Computed values

## IrCo2 (P3m1), -0.5% uniaxial deformation along [1-100]
MACE-MPA-0 (machine-learned potential) results
energy relative to the unstrained cell: 0.391 meV/atom
uniaxial stress, positive in tension: -2.029 GPa

## TiTaNbCo9 (P4mm), under biaxial strain of +3% in the (110) plane
SCAN results
theoretical band gap: 0.00 eV

## TiSnS4 (P3m1)
PBE+D3(BJ) results
electron effective mass: 0.77 electron masses

## zinc-blende ZnS (F-43m)
PBEsol results
mean electronic relative permittivity: 6.063
experimental value: electronic permittivity = 5 (zincblende)

## In5PSb4 (R3m), -2.25% uniaxial deformation along [0001]
PET-OMAD-S (machine-learned potential) results
volume: 32.3 Å³ per atom

## MgAl2 (Cmcm)
PET-OMat-S (machine-learned potential) results
energy relative to the I4/mmm order: 3.997 meV/atom

## zirconium diselenide (Pa-3)
LDA results
remark: doubtful: it includes the strain energy of another functional's geometry
energy relative to the P42/nmc structure: 43.55 meV/atom

## Ti3Fe5B2 (P4/mbm)
PBE results
formation energy: -0.49 eV per atom

## Lu4S5O (Cm)
PBEsol results
hole mass (harmonic mean over directions): 0.459 m_e

## B2NP (C2/m), pressurized to 1 GPa
LDA results
volume: 11.5 Å³ per atom

## Ga3PAs2 (P3m1)
LDA results
hole mass (harmonic mean over directions): 0.083 m_e

## rhombohedral silver bismuth selenide
HSE06 results
theoretical band gap: 0.73 eV
experimental value: AgBiSe2 (P-3m1): band gap = 0.6 eV (at an unstated temperature)

## WMoO6 (Imma), +1.5% uniaxial deformation along [010]
PBEsol results
energy relative to the unstrained cell: 4.237 meV/atom
uniaxial stress, positive in tension: 6.903 GPa

## WVS4, two-dimensional crystal, ε_biax = +1.6% in plane
PBEsol results
density of states within about 0.2 eV of the Fermi level: 0.467 states/eV per atom
energy relative to the unstrained cell: 7.311 meV/atom
mean in-plane stress, positive in tension: 2.448 N/m

## SnCdSeTe (P4/mmm)
LDA results
formation energy: -0.32 eV per atom

## TaGe (F-43m)
PET-OMat-S (machine-learned potential) results
remark: without LO-TO splitting
highest zone-center phonon: 232 cm⁻¹